Formula	Space group	System	Theory	Computed direct gap Eg,dir [eV]	measured
KBiTe2	R-3m	-	HSE06@PBE	1.782	-
C1 O8 Si2 Sn1	P3m1, #156	pressure: 1.5 GPa	DFT-r2SCAN	3.495	-
Hf1 O6 Zr2	I4/mmm, #139	-	TPSS	3.799	-
PbMg5S2Se4	Cm	-	r2SCAN+rVV10	2.215	-
ordered Mg0.2Zn0.8O	C2/m, #12	uniaxial strain ∥ [001]: +2.25%	HSE06@PBE	3.527	Mg0.2Zn0.8O (alloy, Fm-3m): smallest direct gap 4.73 eV (film, abstract says band gap)
GeC	R-3m	at 3 GPa	PBE+D3	0.799	-
In2SeS	R3m	+0.75% uniaxial strain along [0001]	HSE06@PBE	1.170	-
In1 S2 Se2 Ta1	Pm, #6	under biaxial strain of +0.5% in the (100) plane	PBE0	1.522	-
ordered Al0.75In0.25P	P-43m, #215	-	SCAN	2.055	-
WMoSSe3	P3m1	+2% biaxial strain in the (0001) plane, other dimensions held	GLLB-SC	1.535	-
cubic lead fluoride	-	-	DFT-PBE	4.563	band gap 5.0 eV (CaF2 type, approximate)
ordered Bi2Se0.5Te2.5	R-3m, #166	-	optB88-vdW	0.268	-
ordered Na0.5Li2.5P	P3m1, #156	under biaxial strain of -1% in the (0001) plane	GW (G0W0@PBE)	2.447	-
Hg1 I1 P1 Zn1	Pmm2, #25	under biaxial strain of +1% in the (001) plane	HSE06@PBE	2.087	-
Al1 N3 Sc1 Y1	P3m1, #156	-	DFT-r2SCAN	1.941	-
ordered Mg0.2Cd0.8O	Cm, #8	pressure: 10 GPa	HSE06@PBE	1.463	-